DFT results

PBE+D4 gives tetragonal SrNa4S2F2 (P4/mmm) an atomic volume of 27.3 Å³/atom.
DFT-r2SCAN predicts that Pd3IrPt2Ge3 (Pm) (+1.5% biaxial strain in the (010) plane) (remark: doubtful) has an E(ε) − E(0) of 3.917 meV atom⁻¹.
DFT-PBEsol gives cubic HfRb2Cl6 (Fm-3m) (using the Cs2HfCl6 cell parameters) a calculated band gap E_g of 4.01 eV.
DFT-PBEsol predicts that auricupride (Cu3Au) ((001)-plane biaxial strain: -0.8%) has an atomic volume of 12.9 Å³/atom. Measurements on unstrained Cu3Au (Pm-3m) find a volume of 13.08 Å³/atom (diffraction).
DFT (LDA) predicts that CuO (P42/mmc) (-1.2% uniaxial strain along [001]) (remark: without LO-TO splitting) has a highest phonon wavenumber at q = 0 (without LO–TO splitting) of 583 cm-1. Experimentally, unstrained CuO (monoclinic tenorite, C2/c) has a highest zone-centre phonon of 633.5 cm⁻¹ (powder, in situ Raman).
DFT-PBE gives cubic SrH2 (Fm-3m) a ρ of 2.948 g cm⁻³, a mean NN distance of 2.540 angstrom, a cell length a of 5.867 angstrom and an average of the 4 shortest interatomic distances from the H site of 2.540 angstrom. Experimentally, SrH2 (orthorhombic, Pnma) has a density of 3.26 g/cm³.
DFT (LDA) gives trigonal Zn3MgO4 (P3m1) (uniaxial [0001] strain of -1%) a calculated minimum direct band gap of 1.109 eV. Measurements on Zn3MgO4 (alloy, P63mc) find a band gap of 3.83 eV (film, optical absorption).
vdW-DF-cx predicts that rutile GeO2 (P42/mnm) (at 12 GPa) (remark: doubtful: the differences between the cells may be largely numerical noise or rounding) has a lowest zone-center optical phonon frequency (negative if imaginary) of -47.67 cm-1.
DFT-PBEsol predicts that zinc-blende InAs (F-43m) (+2.4% biaxial strain in the (111) plane, other dimensions held) (remark: without LO-TO splitting) has a highest phonon wavenumber at q = 0 (without LO–TO splitting) of 200 cm-1. In the lab, unstrained InAs (F-43m) shows a highest zone-centre phonon of 216.3 cm⁻¹ (Raman line scan).
DFT-PBE gives hexagonal CuNi (P-6m2) (remark: doubtful: it includes the strain energy of another functional's geometry) a total-energy difference E − E_P4/nmm of 12.32 meV atom⁻¹.
DFT-PBEsol predicts that 2H-GaP has an electron band mass of 0.17 m0. In the lab, GaP (F-43m) shows an electron mass of 0.25 m_e (n-type, cyclotron mass, B along [100], pulsed-field cyclotron resonance).
rigid-ion Morse (force field) gives cubic SrTiO3 (Pm-3m) (+2.4% biaxial strain in the (001) plane, other dimensions held) an E(ε) − E(0) of 15.18 meV atom⁻¹ and an average in-plane stress (tensile positive) of 7.859 GPa.
PBEsol0 predicts that trigonal HgCd2SeTe2 (P3m1) ((0001)-plane biaxial strain: +1.5%) has a calculated minimum direct band gap of 1.002 eV.
r2SCAN+D3(BJ)-ATM gives rhombohedral ZnCaO2 (R-3m) (ordered R-3m structure with 25% unlike-atom pairs) an atomic volume of 11.5 Å³/atom.
WC gives trigonal CrZrHfN3 (P3m1) a calculated band gap E_g of 0.00 eV.
DFT-PBEsol predicts that monoclinic Sn2Si4C3Ge3 (Cm) ((010)-plane biaxial strain: -1.2%) has an atomic volume of 16.7 Å³/atom.
DFT (LDA) predicts that monoclinic GeSi2N4 (P2_1/m) ((001)-plane biaxial strain: -1%) has a maximum first-shell bond length around silicon of 1.730 angstrom and an out-of-plane strain normal to (001) of 0.774 %.
PBE+D3(BJ) gives trigonal Bi2SbTe3 (P3m1) ((0001)-plane biaxial strain: +2%) a cell length a of 4.467 angstrom, a lattice constant c of 23.14 angstrom, a ρ of 7.661 g cm⁻³, a mean NN distance of 3.093 angstrom, a shortest bond length from Bi to its first coordination sphere of 3.076 angstrom and a maximum first-shell bond length around bismuth of 3.476 angstrom.
PET-MAD-S 1.6 (machine-learned potential) predicts that tetragonal IrWO6 (P4/mmm) ((100)-plane biaxial strain: -0.5%) has an E(ε) − E(0) of 0.878 meV atom⁻¹ and an average in-plane stress (tensile positive) of -2.065 GPa.
DFT-PBE gives trigonal Cu6TeSe5 (P3m1) ((0001)-plane biaxial strain: -1%) an out-of-plane strain normal to (0001) of 0.573 %.
PET-OMat-S (machine-learned potential) gives cuprite-type Ag2O (uniaxial [110] strain of -0.8%) an E(ε) − E(0) of -0.168 meV atom⁻¹ and a σ (uniaxial, tension positive) of 0.077 GPa.
rev-vdW-DF2 predicts that hexagonal ReTaS4 (P-6m2) (using the TaReSe4 cell parameters) has a mean NN distance of 2.469 angstrom and an average of the 3 shortest interatomic distances from the S site of 2.469 angstrom.
DFT-PBE gives tetragonal Al2Ga3InN6 (P-4m2) (under biaxial strain of +3% in the (001) plane, other dimensions fixed) a mean NN distance of 2.000 angstrom, a shortest bond length from Ga to its first coordination sphere of 2.009 angstrom and a maximum first-shell bond length around gallium of 2.023 angstrom.
PET-OMAD-S+D3(BJ) (machine-learned potential) gives rhombohedral ZnGaInO4 (R3m) (uniaxial [0001] strain of -2.4%) an E(ε) − E(0) of 3.735 meV atom⁻¹ and a σ (uniaxial, tension positive) of -4.260 GPa.